Compound; Symmetry; Case; Functional; Result; measured
dicalcium nitride; P6_3/mmc; -; r²SCAN+rVV10; enthalpy of formation -0.9 eV atom⁻¹; -
radium oxide; P6_3/mmc; -; DFT (r2SCAN); enthalpy of formation -2.5 eV atom⁻¹; -
CaOs2Si2; I4/mmm; -; DFT (r2SCAN); "theoretical density 9.33 g/cc; cohesive energy (E_coh) 6.12 eV atom⁻¹; D(E_F) 0.43 per eV per atom"; -
CeCI; C2/m; -; r²SCAN+rVV10; "theoretical density 5.82 g/cc; signed distance to the hull of all other phases (positive above) 4 meV per atom; cohesive energy (E_coh) 5.54 eV atom⁻¹"; -
RuMo2Se4; P-1; -; DFT (r2SCAN); "theoretical density 6.64 g/cc; signed distance to the hull of all other phases (positive above) -33 meV per atom; cohesive energy (E_coh) 4.63 eV atom⁻¹"; -
KLiGeF6; P312; -; DFT (r2SCAN); "theoretical density 3.00 g/cc; signed distance to the hull of all other phases (positive above) 7 meV per atom; cohesive energy (E_coh) 4.26 eV atom⁻¹"; -
Tl3SbSe3; P2_13; -; r²SCAN+rVV10; "shear elastic modulus 10 GPa; tensile modulus 28 GPa"; -
Li4Ti3O8; P2; -; DFT (r2SCAN); "theoretical density 3.57 g/cc; signed distance to the hull of all other phases (positive above) 19 meV per atom; cohesive energy (E_coh) 5.82 eV atom⁻¹"; -
LaPtSn; P-62m; no spin; DFT (PBE); atomic volume 24 Å3/atom; LaPtSn (Pnma): volume = 23.63 Å³/atom (diffraction)
strontium nitride fluoride; Fd-3m; -; DD-r²SCANH with spin-orbit coupling; calculated energy gap 3.2 eV; -
Sr(OH)2·H2O; Cm; -; r²SCAN+rVV10; magnetization M 0.0 μ_B/atom; -
Mn11SiO24; Pmmm; -; r²SCAN+U; calculated energy gap 0.7 eV; -
V2O3(OH); Pm; -; r²SCAN+rVV10; "theoretical density 4.51 g/cc; signed distance to the hull of all other phases (positive above) 16 meV per atom; cohesive energy (E_coh) 5.73 eV atom⁻¹; D(E_F) 0.32 per eV per atom"; -
Lu6FeGe2; P-62m; -; DFT (r2SCAN); atomic volume 23 Å3/atom; -
LiLaMnGe2; I-4m2; -; DFT (r2SCAN); magnetization M 0.8 μ_B/atom; -
Ca3VN3; P6_3/m; -; hybrid DFT (HSE06); calculated energy gap 1.7 eV; -
K2Au3Tl; Pmma; -; DFT (PBE); atomic volume 30 Å3/atom; -
Pb2BrClF2; P4mm; -; DFT (r2SCAN); enthalpy of formation -1.9 eV atom⁻¹; -
PrCuSb2; P4/nmm; -; r²SCAN+rVV10; "theoretical density 7.70 g/cc; D(E_F) 0.287 per eV per atom"; -
Ga6P7H3; P1; -; hybrid DFT (HSE06); calculated energy gap 2.4 eV; -
WPN3; C2/c; -; DFT (r2SCAN); magnetization M 0.0 μ_B/atom; -
lithium hexafluorohafnate; P-31m; -; r²SCAN+rVV10; atomic volume 11 Å3/atom; volume = 11.06 Å³/atom (293 K, diffraction)
Pd3PbSbS2; R-3m; -; DFT (r2SCAN); "theoretical density 8.05 g/cc; D(E_F) 0.36 per eV per atom"; -
La2PdH2O2; I4/mmm; -; hybrid DFT (HSE06); calculated smallest direct band-gap energy E_g,dir 1.69 eV; -